The (110) surface of KInS2 (I-42d) (5.1 Å film) was studied in HSE06@PBE, where its calculated E_g equals 3.80 eV. Within revTPSS, the (010) surface of ordered PbS0.8Se0.2 (Immm) (8.9 Å slab) is found to have a calculated E_g of 0.90 eV. Within HSE06@PBE, Pb5S4Te (I4/m) is found to have a calculated E_g of 0.55 eV. ordered Sc0.5Al0.5N (C2/m) was studied in WC, where its calculated E_g equals 0.69 eV. NbVB4 (Immm) was studied in AM05, where its calculated E_g equals 0.00 eV. Within DFT-LDA, Cd3Hg3S3Te2Se (P31m) is found to have a calculated E_g of 0.00 eV. Within DFT (PBEsol), the (0001) surface of Cu2ZrP2 (P-3m1) (12.2 Å slab) is found to have a calculated E_g of 0.00 eV. Within HSE06@PBE, a nanosheet of alpha-SnSe (thickness 1 layer) (remark: doubtful: the k-points may have missed a band edge, or a crossing of bands) is found to have a calculated E_g of 1.46 eV. As measured, SnSe (alpha phase monolayer, staggered black-phosphorus type, Pnma) has a band gap of 2.12 eV (monolayer, film, 4.2 K, scanning tunneling spectroscopy).